Computed values

Compound, Space group, System, Method, Remark, Result, observed
C1 Si2 Sn1, Fmm2, -1.5% equibiaxial strain in (010), HSE06 hybrid DFT, -, average volume per atom 18.1 Å3/atom, -
As2 Bi1 Sc6 Se3, C2/m, -, HSE06 hybrid DFT, -, E_form -1.56 eV per atom, -
Hf2 N2 Te1, Immm, -, DFT (PBEsol), doubtful, effective mass of electrons 0.32 m0, -
As1 Ca1 F1 Zn1, P4/nmm, -, PET-MAD-S 1.6 (machine-learned potential), without LO-TO splitting, highest optical phonon frequency at Γ 313 1/cm, -
Ag1 Hg3 Mg2, R3̄m, -, PBEsol+D3, -, calculated VBM–CBM gap 0.00 eV, -
MgHg2BeZn2S6, Cm, -, DFT (PBEsol), -, E_form -0.73 eV per atom, -
Cu5 Ni1 Pt2, I4/mmm, +2% equibiaxial strain in (100), BEEF-vdW, "doubtful: the average over energy may be far from the value at the Fermi level itself, and can even change the other way", DOS within ~0.2 eV of E_F 0.714 states/eV per atom, -
Ag1 Ga1 Mg2 Te4, I4̄2m, -, DFT (PBEsol), -, Debye temperature Θ_D from the average sound velocity 178.6 K, -
3R-WS₂, R3m, -0.8% strain applied along the [11̄00] axis, r2SCAN+D3(BJ), -, average volume per atom 17.9 Å3/atom, unstrained WS2 (R3m): volume 17.74 Å³/atom (diffraction)
Br6 Ge1 Rb1 Sc1, P312, -, DFT (PBEsol), -, E_form -1.52 eV per atom, -
AlBP2, R3m, at 2 GPa, DFT (PBEsol), -, average volume per atom 15.6 Å3/atom, -
Ti2ZnGe, P4/mmm, -, HSEsol, -, elastic modulus C13 104.0 GPa; elastic modulus C33 217.9 GPa; elastic modulus C44 126.8 GPa; ν (Hill average) 0.250; longitudinal sound velocity v_l (polycrystalline) 6.231 km s⁻¹; v_t (polycrystal) 3.599 km s⁻¹, -
Ag1 Al2 Cu1 Te4, I4̄2m, -, PET-OMAD-S (machine-learned potential), -, average volume per atom 28.5 Å3/atom, -
Ni1 Pd2, I4/mmm, "+3% strain along the [001] axis, no transverse cell relaxation", BLYP, -, calculated VBM–CBM gap 0.00 eV, -
Cs2 F4 O2 Os1, C2/m, +1.2% strain applied along the [001] axis, r2SCAN meta-GGA, -, average volume per atom 18.9 Å3/atom, -
Sb3 Se2, R3̄m, -1.2% equibiaxial strain in (0001), DFT (PBEsol), without LO-TO splitting, highest optical phonon frequency at Γ 177 1/cm, -
N1 Sc1, P6̄m2, -, r2SCAN meta-GGA, -, average volume per atom 11.8 Å3/atom, N1 Sc1 (Fm-3m): volume 10.94 Å³/atom (diffraction)
Cl1 F3 Li2 Pd1, Amm2, -, r2SCAN meta-GGA, -, E_form -2.05 eV per atom, -
Al4Sb3As, R-3m, -, DFT (PBEsol), without LO-TO splitting, highest optical phonon frequency at Γ 278 1/cm, -
Zn5SeTe4, R-3m, -, DFT (PBEsol), -, elastic modulus C44 28.52 GPa; ν (Hill average) 0.338; longitudinal sound velocity v_l (polycrystalline) 3.777 km s⁻¹; v_t (polycrystal) 1.869 km s⁻¹; Debye temperature Θ_D from the average sound velocity 223.8 K, -
CsScW2O8, P-3m1, -, DFT (PBEsol), without LO-TO splitting, highest optical phonon frequency at Γ 1001 1/cm, -
Br1 H3 S1, R3m, +3% strain applied along the [11̄00] axis, HSE06+D3, doubtful: two programs disagree under rVV10, unit-cell edge length c 8.840 Å, -
F4 La1 Tl1, P4/mmm, -, PET-MAD-S 1.6 (machine-learned potential), -, E_form -3.63 eV per atom, -
Cs1 Cu1 K4 O2 Se1, P4/mmm, +1.5% strain applied along the [001] axis, r2SCAN meta-GGA, -, "lowest ω_opt(Γ) (< 0 if imaginary) 51.25 1/cm; relative permittivity ε_r (electronic contribution, averaged over directions) 3.189; n_avg (long-wavelength limit, mean over directions) 1.786", -